{"formula": "hexagonal SrHOI", "sg": "No. 186", "case": "V_H⁰ center, 32-atom cell", "xc": "DFT-HSE06", "calculated largest energy gap near the Fermi level [eV]": 2.700, "calculated HOMO-LUMO gap [eV]": 1.753, "total magnetization of the cell [μ_B]": 1, "maximum local spin moment [μ_B]": 0.905}
{"formula": "BaHAt", "sg": "P4/nmm", "case": "neutral Ba vacancy, 24-atom cell", "xc": "rVV10", "calculated largest energy gap near the Fermi level [eV]": 2.783, "calculated HOMO-LUMO gap [eV]": 0.000}
{"formula": "rhombohedral BiK2RbI6", "sg": "No. 146", "xc": "DD-RSH-CAM", "calculated largest energy gap near the Fermi level [eV]": 4.936, "calculated HOMO-LUMO gap [eV]": 4.936}
{"formula": "orthorhombic Ga6P3As2Sb", "sg": "No. 25", "case": "V_Ga⁰ center (site 3 of 6), 24-atom cell", "xc": "DFT-HSE06", "remark": "doubtful: the moment doesn't fit the electron count, so bands are partly filled on this k-mesh", "calculated largest energy gap near the Fermi level [eV]": 0.659, "calculated HOMO-LUMO gap [eV]": 0.000, "total magnetization of the cell [μ_B]": 0.750, "maximum local spin moment [μ_B]": 0.130}
{"formula": "rhombohedral Al3In5As8", "sg": "No. 160", "case": "N_As center (site 3 of 8), 1 in 24", "xc": "DFT-HSE06", "calculated largest energy gap near the Fermi level [eV]": 0.511, "calculated HOMO-LUMO gap [eV]": 0.511}
{"formula": "tetragonal Zn6MgO7", "sg": "No. 119", "case": "Al_Zn center (site 1 of 3), 8.33% Al", "xc": "DFT-HSE06", "calculated largest energy gap near the Fermi level [eV]": 2.057, "calculated HOMO-LUMO gap [eV]": 0.000}
{"formula": "monoclinic TaCrCa2O6", "sg": "No. 12", "case": "Ti_Cr center, 1 in 4", "xc": "r²SCAN+rVV10", "remark": "not the ground state; doubtful: the moment doesn't fit the electron count, so bands are partly filled on this k-mesh", "calculated largest energy gap near the Fermi level [eV]": 1.997, "calculated HOMO-LUMO gap [eV]": 0.000}
{"formula": "wolframite-type MoNiO4", "case": "F_O center (next to 1 Mo and 2 Ni), 1 in 16", "xc": "DFT-HSE06", "remark": "not the ground state", "calculated largest energy gap near the Fermi level [eV]": 1.764, "calculated HOMO-LUMO gap [eV]": 1.263, "total magnetization of the cell [μ_B]": 7, "maximum local spin moment [μ_B]": 1.746, "experimental value": "undoped MoNiO4 (P2/c): band gap 1.7 eV (polycrystal, 295 K, optical reflectance edge)"}